compound	symmetry	system	experimental value	theory	remark	result
Cd5S4Se	I-4	-	-	mBJ	-	mean electron effective mass 0.23 m_e
MgCa4Te4S	Immm	-	-	SevenNet-l3i5+D3(BJ) (machine-learned potential)	-	shear modulus (Hill average) 23.51 GPa; Young's modulus (Hill average) 60.19 GPa; highest zone-centre vibration of the computed cell 255.8 cm⁻¹; Poisson's ratio (Hill average) 0.280; longitudinal speed of sound in a polycrystal 4.251 km/s; transverse speed of sound in a polycrystal 2.348 km/s
TiHfSi	I4/mmm	-	-	PBEsol+DMFT	-	largest lasting moment of a d shell in the paramagnet 0.274 μB; largest instantaneous moment of a d shell 1.655 μB; mass enhancement of the quasiparticles 1.232
R-Nb2O5	C2/m	-	Nb2O5 (phase not stated): band gap = 3.4 eV (n-type)	HSE06 hybrid DFT	-	calculated band gap 3.85 eV
Ti2ZrS2Se4	P3m1	-	-	rVV10	-	density of states within about 0.2 eV of the Fermi level 0.220 states/eV per atom; shear modulus (Hill average) 23.22 GPa; Young's modulus (Hill average) 57.73 GPa; elastic constant C11 112.4 GPa; elastic constant C12 26.78 GPa; elastic constant C13 13.28 GPa
Sc2Mg2N2SO	I4/mmm	-	-	MACE-MPA-0 (machine-learned potential)	-	volume 12.2 Å³/atom
InPt2Mg	I4/mmm	-	-	r2SCAN-L	-	calculated band gap 0.00 eV
Cd4HgS4Te	I-4m2	-	-	Stillinger-Weber (force field)	-	volume 26.5 Å³/atom
VHfGe4	C2/m	-	-	DFT (PBEsol)	-	elastic Debye temperature 407.3 K
Al4Pt3Co	R3	at 6 GPa	-	HSE06 hybrid DFT	-	volume 13.5 Å³/atom
W3Ta2Nb	Cmm2	-	-	DFT (PBEsol)	-	bulk modulus 252 GPa
γ-TaNO	-	-	smallest direct gap = 2.59 eV (powder, optical)	HSE06 hybrid DFT	-	calculated smallest direct gap 3.672 eV
Mg2Zn2STe3	Pm	-	-	DFT (PBEsol)	-	hole mass (harmonic mean over directions) 0.301 m_e; shear modulus (Hill average) 17.10 GPa; Young's modulus (Hill average) 45.47 GPa; Poisson's ratio (Hill average) 0.330; longitudinal speed of sound in a polycrystal 3.903 km/s
IrWNbO9	P3m1	-	-	r2SCAN meta-GGA	-	lattice constant a 5.375 Å; lattice constant c 6.633 Å; density 6.133 g/cm³; mean distance to the nearest neighbour 1.863 Å
TiSc	P-3m1	m/n superlattice, m = 4, n = 4	-	HSE06 hybrid DFT	-	calculated band gap 0.00 eV
AgCs2Cl7	I4/mmm	-	-	DFT (PBEsol)	-	shear modulus (Hill average) 6.27 GPa; Young's modulus (Hill average) 16.49 GPa; elastic constant C11 23.66 GPa; elastic constant C12 18.87 GPa; elastic constant C13 2.92 GPa
CuTa4	Fmmm	-	-	PET-OMAD-S (machine-learned potential)	without LO-TO splitting	highest zone-center phonon frequency 210 cm-1
InNb3	Cmmm	-	-	MS-PBEl	-	density of states within about 0.2 eV of the Fermi level 0.958 states/eV per atom; mean Fermi velocity 4.338 10⁵ m/s
BeCd3SeTe3	Pmm2	-	-	r2SCAN meta-GGA	-	hole mass (harmonic mean over directions) 0.256 m_e
AlBAs2	P-4m2	(001) plane strained biaxially by +1.5%	-	DFT (PBEsol)	without LO-TO splitting	highest zone-center phonon frequency 607 cm-1
HgMgS2	Pmmn	-	-	HSE06 hybrid DFT	doubtful	calculated smallest direct gap 1.071 eV
Al3TaTi2	Cmmm	-	-	HSE06 hybrid DFT	-	density of states within about 0.2 eV of the Fermi level 0.480 states/eV per atom
ScLuTe2BrCl	Pmm2	(001) plane strained biaxially by +3%	-	HSE06+D3	-	longest distance from Lu to its first shell of neighbours 3.046 Å; strain normal to the (001) plane -1.302 %
CuNiTaSi2	I-4m2	-	-	DFT (PBEsol)	without LO-TO splitting	highest zone-center phonon frequency 577 cm-1
TlV2	I4/mmm	-	-	MACE-MPA-0 (machine-learned potential)	-	formation energy 0.28 eV/atom
RhLa2CaBa	P4/mmm	-	-	PET-OMAD-S (machine-learned potential)	without LO-TO splitting	highest zone-center phonon frequency 169 cm-1
BiInK2I6	R-3	-	-	r2SCAN meta-GGA	-	static dielectric constant 18.9
Cd2MgAsClI2	Pm	-	-	HSE06 hybrid DFT	-	volume 35.4 Å³/atom
GaIn3As3Sb	Cm	-	-	r2SCAN meta-GGA	-	mean distance from As to its 4 nearest neighbours 2.625 Å
CdPt3	Pm-3m	+1.6% equibiaxial strain in (001), other strain components zero	-	HSE06 hybrid DFT	-	calculated band gap 0.00 eV
Ag2SiSeTe2	Cmc21	-	-	GW (G0W0 from r2SCAN)	-	calculated band gap 1.08 eV
GaCuPdMg	F-43m	-	-	RPA@r2SCAN	-	formation energy -0.45 eV/atom